DFT results

1. macedonite (PTO): r2SCANh volume per atom 13 Å3/atom; vs experimental value: volume 12.66 Å³/atom (90 K, diffraction)
2. ZnHgTi2O6 [R3], +2.4% uniaxial strain along [0001]: r²SCAN volume per atom 11 Å3/atom